Computed values

orthorhombic GdOsB<sub>2</sub> (space group Pnma, no. 62) by PBE => maximum local magnetic moment 6.86 Bohr magnetons, net magnetization 1.56 T, unsigned degree of spin polarisation at E<sub>F</sub> 2 %, E(lowest non-FM order) − E(FM) 9 meV per magnetic atom
MnVO(PO4) (space group C2/c) by r²SCAN => maximum local magnetic moment 4.15 Bohr magnetons, net magnetization 0.39 T
cubic CaCu<sub>3</sub>Ge<sub>4</sub>O<sub>12</sub> (space group Im-3, no. 204) by PBE => maximum local magnetic moment 0.61 Bohr magnetons, net magnetization 0.18 T, E(lowest non-FM order) − E(FM) 2 meV per magnetic atom; vs observed: ordered moment 1.1 μB (polycrystal, for Cu, 5 K, SQUID saturation magnetization per Cu)
monoclinic TcO(SeO<sub>3</sub>) (space group C2/m, no. 12) by r²SCAN+rVV10 => maximum local magnetic moment 1.26 Bohr magnetons, net magnetization 0.00 T
BaFeON (space group I212121) by r²SCAN+rVV10 => maximum local magnetic moment 3.24 Bohr magnetons, net magnetization 0.00 T, E(lowest non-FM order) − E(FM) -578 meV per magnetic atom
monoclinic Ni<sub>7</sub>O<sub>8</sub> (space group C2/m, no. 12) by PBE+U (remark: the magnetic order is undecided) => maximum local magnetic moment 1.67 Bohr magnetons, net magnetization 0.62 T, unsigned degree of spin polarisation at E<sub>F</sub> 100 %, E(lowest non-FM order) − E(FM) -15 meV per magnetic atom
tetragonal Co<sub>3</sub>Au<sub>3</sub>Zn<sub>2</sub>Ga<sub>4</sub> (space group P4/mmm, no. 123) by r²SCAN => maximum local magnetic moment 0.91 Bohr magnetons, net magnetization 0.00 T, unsigned degree of spin polarisation at E<sub>F</sub> 0.0 %, E(lowest non-FM order) − E(FM) -5 meV per magnetic atom
orthorhombic ScFeP (space group Pnma, no. 62) by r²SCAN => maximum local magnetic moment 2.44 Bohr magnetons, net magnetization 0.54 T, unsigned degree of spin polarisation at E<sub>F</sub> 69 %, E(lowest non-FM order) − E(FM) 48 meV per magnetic atom
monoclinic CrAsS<sub>4</sub> (space group P2/m, no. 10) by PBE => maximum local magnetic moment 2.02 Bohr magnetons, net magnetization 0.17 T, unsigned degree of spin polarisation at E<sub>F</sub> 21 %, E(lowest non-FM order) − E(FM) 0.2 meV per magnetic atom
orthorhombic Zr<sub>6</sub>Ni<sub>2</sub>Sn (space group Immm, no. 71) by r²SCAN => maximum local magnetic moment 0.14 Bohr magnetons, net magnetization 0.09 T, unsigned degree of spin polarisation at E<sub>F</sub> 11 %, E(lowest non-FM order) − E(FM) 1 meV per magnetic atom
rhombohedral KUS<sub>2</sub> (space group R-3m, no. 166) by r²SCANh => maximum local magnetic moment 2.71 Bohr magnetons, net magnetization 0.31 T, E(lowest non-FM order) − E(FM) 0.0 meV per magnetic atom
hexagonal Lu<sub>3</sub>Co<sub>2</sub>In<sub>4</sub> (space group P-6, no. 174) by r²SCAN => maximum local magnetic moment 1.43 Bohr magnetons, net magnetization 0.00 T, unsigned degree of spin polarisation at E<sub>F</sub> 0.0 %, E(lowest non-FM order) − E(FM) -24 meV per magnetic atom
Cd2Ni3F15 (space group P1) by r²SCAN+U (remark: the magnetic order is undecided) => maximum local magnetic moment 0.91 Bohr magnetons, net magnetization 0.05 T, E(lowest non-FM order) − E(FM) 0.0 meV per magnetic atom
monoclinic Be<sub>4</sub>Al<sub>5</sub>Mo<sub>3</sub>O<sub>16</sub> (space group Pm, no. 6) by r²SCAN+U => maximum local magnetic moment 1.75 Bohr magnetons, net magnetization 0.14 T, E(lowest non-FM order) − E(FM) -14 meV per magnetic atom
ZnNi2F6 (space group P-31m) by r²SCAN+rVV10 => maximum local magnetic moment 1.71 Bohr magnetons, net magnetization 0.00 T, E(lowest non-FM order) − E(FM) -1 meV per magnetic atom
cubic Ba<sub>2</sub>MnTcO<sub>6</sub> (space group Fm-3m, no. 225) by r²SCAN+U => maximum local magnetic moment 4.17 Bohr magnetons, net magnetization 0.34 T, unsigned degree of spin polarisation at E<sub>F</sub> 98 %, E(lowest non-FM order) − E(FM) 53 meV per magnetic atom